Compound	Space group	Case	Theory	Remark	Result	experiment
rock-salt SrSe	Fm-3m	-3.6% biaxial strain in the (001) plane	AM05	-	cell volume per atom 28.3 Å^3/atom	unstrained SrSe (Fm-3m): volume 30.23 Å³/atom (diffraction)
ordered Sc0.8Al0.2N	I4/m, #87	-	r2SCAN	without LO-TO splitting	highest phonon wavenumber at q = 0 (without LO–TO splitting) 609 1/cm	-
Ba3SrAg4Te6	Cm	-	HSE06	-	min. optical phonon freq. at Γ (imag. as negative) 31.33 1/cm	-
rock-salt CsF	Fm-3m	+1.6% uniaxial strain along [001], other dimensions held	HSE06@PBE	-	calculated VBM–CBM gap 7.31 eV	unstrained CsF (Fm-3m): band gap 10.0 eV
V3C2Si	P63/mmc, #194	-	r2SCAN	-	phonon-induced electrical resistivity parallel to the basal plane at 300 K 31.24 uOhm cm; 300 K lattice-scattering resistivity along c 101.4 uOhm cm; λ_ep 0.754; electron mean free path (EMFP) at 300 K 2.890 nm	-
KScO2	P63/mmc, #194	-	HSE06+BSE	-	binding energy of the lowest Q = 0 exciton 0.839 eV; first bright exciton energy E_X 5.209 eV; BSE refractive index at 589 nm 2.031	-
hafnium nitride iodide	P4/nmm, #129	-	LDA+SOC	-	calculated minimum direct energy gap 1.731 eV	-
Au2AgAl	R-3m, #166	-	MACE-MPA-0 (machine-learned potential)	-	cell volume per atom 17.7 Å^3/atom	-